DFT results

cubic Ra2NaO6Br (Fm-3m), -1.5% biaxial strain in the (001) plane by LDA => theoretical smallest direct gap 0.869 eV
triclinic TlTeS (P1) by GGA-PBEsol => theoretical smallest direct gap 0.590 eV
tetragonal ZrHf2SiO8 (I-42m) by HISS => theoretical smallest direct gap 6.879 eV
orthorhombic InScY2N4 (Cmmm) by PBE0 => theoretical smallest direct gap 2.601 eV
tetragonal NbLa2AsO8 (I-4m2) by evGW@r2SCAN => theoretical smallest direct gap 7.880 eV
Sc3InN4 (Pm-3m), at 1.5 GPa by GW (G₀W₀@HSE06) => theoretical smallest direct gap 1.650 eV
monoclinic Sc2SrBaTe6 (Cm) by GGA-PBEsol => theoretical smallest direct gap 1.227 eV
cubic KCs2SbF6 (Fm-3m) by HSE06 => theoretical smallest direct gap 5.478 eV
tetragonal Cu2BiLaO2Te2 (P4mm) by HSE06 => theoretical smallest direct gap 0.757 eV
wurtzite CdTe (P63mc), +4.5% shear strain between [11-20] and [1-100] by TASK => theoretical smallest direct gap 1.855 eV; vs observed: CdTe (wurtzite, P63mc): band gap 1.53 eV (nanostructure, micro-photoluminescence)
triclinic MoLuO4Br (P-1), -0.8% uniaxial strain along [001] by r²SCAN => theoretical smallest direct gap 2.375 eV
trigonal Zn2MgF6 (P-31m) by WC => theoretical smallest direct gap 4.800 eV
monoclinic Ni3NCl2I (Pm) by r²SCAN (remark: doubtful) => theoretical smallest direct gap 0.415 eV
zinc-blende AlN, -1.5% biaxial strain in the (001) plane by DSH => theoretical smallest direct gap 6.335 eV; vs observed: AlN (F-43m): smallest direct gap 5.93 eV (film, spectroscopic ellipsometry)
Ba3SrNb2O9 (P-3m1), +1% uniaxial strain along [11-20] by GW (G₀W₀@HSE06) => theoretical smallest direct gap 5.041 eV
cubic Ga2MgSe4 (Fd-3m), on the lattice of MgSc2Se4 by HSE06 => theoretical smallest direct gap 1.190 eV; vs observed: unstrained Ga2MgSe4 (defect chalcopyrite-like, tetragonal, I-4): band gap 2.96 eV (powder, 300 K, UV-Vis-NIR diffuse reflectance)
trigonal HgCd5Te6 (P3m1) by TASK => theoretical smallest direct gap 1.103 eV
triclinic GaAlIn2Se6 (P1) by r2SCANh => theoretical smallest direct gap 2.023 eV
InAlPSb (P-4m2) by SCAN => theoretical smallest direct gap 0.403 eV
trigonal PSI (P3m1) by rev-vdW-DF2 => theoretical smallest direct gap 1.243 eV
orthorhombic Al4AsSb3 (Pmm2) by HSE06 => theoretical smallest direct gap 1.447 eV
MgSe (R3m), -1.6% uniaxial strain along [1-100] by HSE06 => theoretical smallest direct gap 3.660 eV; vs observed: unstrained MgSe (zincblende, F-43m): band gap 4.0 eV
HfRuTe (F-43m) by evGW0@r2SCAN => theoretical smallest direct gap 0.550 eV
tetragonal K2Cs2OBr2 (I4/mmm) by HSE06 => theoretical smallest direct gap 2.467 eV
monoclinic CdCu2SiSeTe3 (Cm), -2% uniaxial strain along [100] by HISS => theoretical smallest direct gap 1.741 eV, energy relative to the unstrained cell 2.368 meV/atom, uniaxial stress, positive in tension -1.437 GPa
B3PAsSb (P3m1), -1.5% biaxial strain in the (0001) plane by HSE06 => theoretical smallest direct gap 2.546 eV, energy relative to the unstrained cell 7.506 meV/atom, mean in-plane stress, positive in tension -5.697 GPa
hexagonal BiSF (P63mc) by DD-PBE0 => theoretical smallest direct gap 2.804 eV
ScAgSSe (Cm), -3% biaxial strain in the (010) plane, other dimensions held by WC => theoretical smallest direct gap 1.152 eV
rhombohedral F (R-3m) by B3LYP => theoretical smallest direct gap 6.056 eV
tetragonal CdLiKSe2 (I-4m2), on the lattice of KLiMgSe2 by GW (G₀W₀@r2SCAN) => theoretical smallest direct gap 2.793 eV
AlYO3 (R-3) by HSE06 => theoretical smallest direct gap 6.519 eV
tetragonal CdGeP2 (P-4m2) by HISS+SOC => theoretical smallest direct gap 0.780 eV; vs observed: CdGeP2 (I-42d): band gap 1.8 eV